First-principles data

r²SCAN run on VWSb in I4/mmm finished: magnetization M = 0.00 μ_B/atom
r2SCAN+rVV10 run on (H3O)Cd(HCl)BrClF in No. 12 finished: modulus of elasticity in shear = 8 GPa, E = 21 GPa
the study of doping limits (r2SCAN+rVV10, against HSE06's band edges) run on Ag2SnSe2S in No. 36 finished: Fermi-level limit for hole doping, measured upward from the top of the valence band = -0.06 eV
an estimate of Ce³⁺'s light (PBEsol ΔSCF and a learned potential's force constants, scaled to measurement) run on LiYMgB2N4 in P2/m finished: estimated photon energy of 5d → 4f emission from trivalent cerium = 2.22 eV